Computed values

PBEsol+SOC gives FeNi$_{7}$ (Fm$\bar{3}$m, cubic) (on the lattice of FePd7) a magnetic moment of 1.01 Bohr magnetons per atom.

DFT-r2SCAN predicts that Bi$_{2}$OS$_{2}$ (Ibam, orthorhombic) (+3% shear strain between [100] and [001]) has a mean nearest-neighbour (NN) spacing of 2.435 angstrom, a minimum first-shell distance around Bi of 2.296 angstrom and a distance from bismuth to the furthest atom in its first coordination sphere of 2.391 angstrom.

r²SCAN+D3(BJ) gives YBiO$_{2}$I$_{2}$ (P4mm, tetragonal) a formation energy from the elements of -2.18 eV per atom.

r²SCAN+D4 gives Cd$_{2}$Hg$_{4}$SeS$_{5}$ (Cm, monoclinic) a hole effective mass (harmonic mean over directions) of 0.141 m_e and a ΔH$_{mix}$ relative to CdHg$_{2}$S$_{3}$ (Cmc21) and CdHg$_{2}$Se$_{3}$ (Cmc21) of 3.977 meV per atom.

vdW-DF3-opt1 gives ordered Cd$_{0.2}$Hg$_{0.2}$Zn$_{0.6}$Te (Imm2, orthorhombic) a theoretical electronic band gap of 0.40 eV.

DFT-r2SCAN gives ordered MgSbS$_{2}$Br$_{0.5}$Cl$_{0.5}$ (Cm, monoclinic) a formation energy from the elements of -1.12 eV per atom.

MS-B86bl predicts that CsNaTe (P$\bar{6}$m2, hexagonal) has an average volume per atom of 46.1 Å³/atom.

DFT-PBEsol predicts that rhombohedral barium metatitanate (R3m, rhombohedral) has a theoretical minimum direct band gap of 2.617 eV. As measured, BaTiO3 (P4mm) has a smallest direct gap of 3.05 eV (298 K, optical absorption).

DFT-PBEsol gives Cu$_{3}$UO$_{4}$ (I4/mmm, tetragonal) a lowest zone-center optical phonon frequency (negative if imaginary) of -79.65 cm^-1.

MS0 gives ordered CuIn$_{0.5}$Ga$_{0.5}$S$_{2}$ (I$\bar{4}$, tetragonal) a formation energy from the elements of -0.54 eV per atom.

DFT (LDA) predicts that Y₄FeRuNi₂ (I4/mmm, #139) (under biaxial strain of -2.25% in the (110) plane) has a D(E) averaged from about 0.2 eV below to about 0.2 eV above E$_{F}$ of 0.521 states/eV per atom.

DFT-PBEsol predicts that hexagonal lanthanum sesquioxide (P$\bar{3}$m1, trigonal) (+1.2% shear strain between [0001] and [11-20]) has an energy relative to the unstrained structure of 0.461 meV per atom and a shear stress of 0.783 GPa.

DFT-HSE06 predicts that Ti3Ag (Pm-3n) (-1% biaxial strain in the (001) plane) has an average volume per atom of 16.5 Å³/atom. In the lab, unstrained Ti3Ag (P4/mmm) shows a volume of 17.31 Å³/atom (diffraction).

DFT-r2SCAN gives Ti$_{2}$V$_{2}$W$_{3}$ (R$\bar{3}$m, rhombohedral) a D(E) averaged from about 0.2 eV below to about 0.2 eV above E$_{F}$ of 1.340 states/eV per atom.

DD-r²SCANH predicts that Tl$_{2}$SiSe$_{3}$ (P$\bar{1}$, triclinic) has a theoretical electronic band gap of 2.56 eV. When Tl2SiSe3 (phase not stated) is measured, the band gap is 2.1 eV.

MACE-MPA-0 (machine-learned potential) predicts that MgSc$_{2}$Pd$_{3}$ (P4/mmm, tetragonal) (at 10 GPa) (remark: without LO-TO splitting) has an ω$_{max}$(Γ) of 314 cm^-1.

PET-OMAD-S (machine-learned potential) predicts that NbRu$_{2}$Mo$_{5}$ (I4/mmm, tetragonal) has a polycrystalline shear modulus in the Voigt-Reuss-Hill approximation of 75.47 GPa, a Young's modulus (Voigt–Reuss–Hill average) of 206.3 GPa, an elastic stiffness constant C$_{11}$ of 346.0 GPa, an elastic stiffness constant C$_{12}$ of 217.0 GPa, an elastic stiffness constant C$_{13}$ of 213.9 GPa and an elastic stiffness constant C$_{33}$ of 345.8 GPa.

TPSS predicts that K3In2Cl5 (I4/mmm) (on the lattice of K3In2Br5) has a theoretical minimum direct band gap of 2.598 eV.

LDA+U gives ErPdSb (F$\bar{4}$3m, cubic) a maximum site-projected spin moment of 2.973 μB.

DFT-r2SCAN gives ordered Ba$_{0.5}$Sr$_{0.5}$ClBr (P4mm, tetragonal) a static dielectric constant of 7.8.

rev-vdW-DF2 gives Li3Ti3Ir3SnSi2 (Imm2) (+2.25% biaxial strain in the (100) plane) an energy relative to the unstrained structure of 13.47 meV per atom and a ⟨σ$_{∥}$⟩ (tension positive) of 6.658 GPa.

DFT-PBEsol predicts that ordered CsAlSe$_{0.5}$S$_{1.5}$ (Pm, monoclinic) (remark: doubtful) has a hole effective mass (harmonic mean over directions) of 3.216 m_e.

DFT-PBEsol gives BaZn$_{2}$Pb$_{3}$S$_{6}$ (C2/m, monoclinic) an electron band mass of 0.21 m_e.

DFT-HSE06 predicts that CuIn (P6$_{3}$/mmc, hexagonal) (+1.5% uniaxial strain along [1-100]) (remark: doubtful: the k-mesh, or the interpolation on it, may be too coarse) has a lowest zone-center optical phonon frequency (negative if imaginary) of 96.21 cm^-1.